As measured, GdRh2 (Fd-3m) has a net moment of 2.33 μB/atom (roughly, by magnetic measurements). According to revPBE, GdRh2 (space group No. 227) has a net spin moment of 2.34 μ_B/atom.
At the r2SCAN+rVV10 level, MnGa4 (space group Im-3m) shows an E_f of -0.14 eV atom⁻¹.
At the PBEsol, harmonic, on the crystal relaxed again in that level, rhombohedral chromium tribromide shows a highest Γ-point phonon frequency including LO-TO splitting of 307 cm-1.
According to HSE06+D3, GdPd (space group No. 63) has a local spin moment on Gd of 7.10 μ_B.
At the r2SCAN+D4 level, monoclinic cerium phosphate shows a local spin moment on Ce of 0.95 μ_B.
Experiment gives BaCuSeF (P4/nmm) a band gap of 3.0 eV (298 K, bulk sample, undoped). At the r2SCAN with spin-orbit coupling level, BaCuSeF (space group No. 129) (at the r2SCAN geometry) shows a calculated minimum vertical gap between the valence and conduction bands of 1.68 eV.
Experiment gives AlH3 (R-3c) an optical gap of 3.72 eV (powder, UV-vis diffuse reflectance absorption edge). At the r2SCAN0 level, aluminum hydride (AlH3) (space group No. 167) shows a calculated minimum vertical gap between the valence and conduction bands of 4.94 eV.
In experiments on In2Te3 (F-43m), the static permittivity is 16 (298 K). According to r2SCAN+D4, In2Te3 (space group Imm2) has an ε(0) of 12.6.
At the r2SCANh level, CsInTe2 (space group No. 15) (geometry: r2SCAN-rVV10) shows a calculated minimum vertical gap between the valence and conduction bands of 2.45 eV.
Measurements on AgF (Fm-3m) find a = 4.93 Å (NaCl type). At the rev-vdW-DF2 level, B1 silver fluoride shows a cell length a of 4.953 angstrom.
Measurements on NH4Cl (sal ammoniac, Pm-3m) find a formation enthalpy of -75.15 kcal/mol. At the r²SCAN level, ammonium chloride phase III shows an E_f of -0.66 eV atom⁻¹.
According to B3LYP, Zr2InC MAX phase (space group No. 194) has an elastic constant C33 of 218 GPa, an elastic constant C44 of 69.5 GPa and an elastic constant C66 of 93.1 GPa.